Q: What does HSE give for MnFeSi8 (space group Cmmm, No. 65)?
A: The net spin moment is 0.23 μ_B/atom.

Task: estimate the LDA result for Ag3Zn (space group P63/mmc).
Answer: electronic DOS in a window of about ±0.2 eV centered on the Fermi energy 0.246 states/eV per atom

Task: estimate the RPA@r²SCAN result for Pt2AgGa (space group I4/mmm, No. 139).
Answer: E_f -0.35 eV atom⁻¹

Q: What does HSE give for yttrium disilicide (space group P6/mmm, No. 191) (+1.2% uniaxial strain along [1-100])?
A: The computed band gap Eg is 0.00 eV.
As measured, unstrained YSi2 (phase not stated) has a band gap of 0 eV (metallic, no gap).

Q: What does HSE give for Zn4SSe2Te (space group Cmmm)?
A: The electronic DOS in a window of about ±0.2 eV centered on the Fermi energy is 0.120 states/eV per atom.

Task: estimate the optB86b-vdW result for HfPtS3Se (space group Cm, No. 8).
Answer: computed band gap Eg 0.28 eV

Q: What does GGA-PBEsol give for KCoS2 (space group R3m)?
A: The K0 is 75 GPa.

Q: What does RPA@r²SCAN give for Sr2AlAsO6 (space group Fm-3m, No. 225)?
A: The E_f is -2.79 eV atom⁻¹.

Task: estimate the PET-MAD-S 1.6 (machine-learned potential) result for Na4ZnAs2 (space group R-3m, No. 166) (-0.8% biaxial strain in the (0001) plane).
Answer: lowest zone-centre optic mode frequency (negative when imaginary) 35.92 1/cm

Q: What does PET-OMAD-S (machine-learned potential) give for 4H-silicon carbide (+1.5% biaxial strain in the (10-10) plane)?
A: The cell volume per atom is 10.6 A^3/atom.
Experiment gives unstrained SiC (R3m) a volume of 10.34 Å³/atom (diffraction).

Q: What does HSE give for ordered Zn0.5Cd0.5O (space group I-42d, No. 122) (at 12 GPa)?
A: The computed band gap Eg is 1.54 eV.

Task: estimate the DD-PBE0 result for BiGaO2S (space group P4mm).
Answer: computed band gap Eg 2.30 eV

Task: estimate the r²SCAN result for LaPbSbO6 (space group P312, No. 149).
Answer: density 6.975 g/cm^3, average distance from each atom to its closest neighbor 2.069 Å, lattice parameter a 5.470 Å, c 5.180 Å and mean distance between the lead site and the 6 closest atoms 2.171 Å

Task: estimate the HSE result for Ta2TiSi2C5 (space group P3m1).
Answer: cell volume per atom 12.3 A^3/atom

Task: estimate the GGA-PBEsol result for AgSbO2 (space group C2/c, No. 15).
Answer: lowest zone-centre optic mode frequency (negative when imaginary) 36.42 1/cm

Task: estimate the GGA-PBEsol result for MgAg2SiS4 (space group I-42m, No. 121) (at 1 GPa).
Answer: lowest zone-centre optic mode frequency (negative when imaginary) 47.09 1/cm, ε∞ (isotropic average) 6.123, directionally averaged long-wavelength refractive index 2.474 and Δn (ne − no) 0.141